Calculated properties

rock-salt PbTe [Fm-3m] was studied in HSE06+D3, where its volume equals 32.6 Å³ per atom. Experiment gives it a volume of 33.60 Å³/atom (diffraction).
SrY<sub>2</sub>O<sub>4</sub> [#63] was studied in HSE06, where its computed least direct gap equals 4.76 eV. Experiment gives SrY2O4 (Pnma) a band gap of 6.1 eV (vacuum-ultraviolet reflectance).
Within HSE06, Zn5SeS4 [I-4m2] is found to have a computed band gap of 2.96 eV.
Hg<sub>8</sub>In [#12] was studied in r2SCAN, where its ratio of the second-greatest to the greatest of the three principal plasma energies equals 0.99, its share of sunlight that a flat surface absorbs equals 30 %, its plasmonic quality −ε1/ε2 at 1550 nm equals 3.29, its reflectance at 1550 nm equals 93 % and its contrast of the reflectance between polarisations at 1550 nm equals 4 points.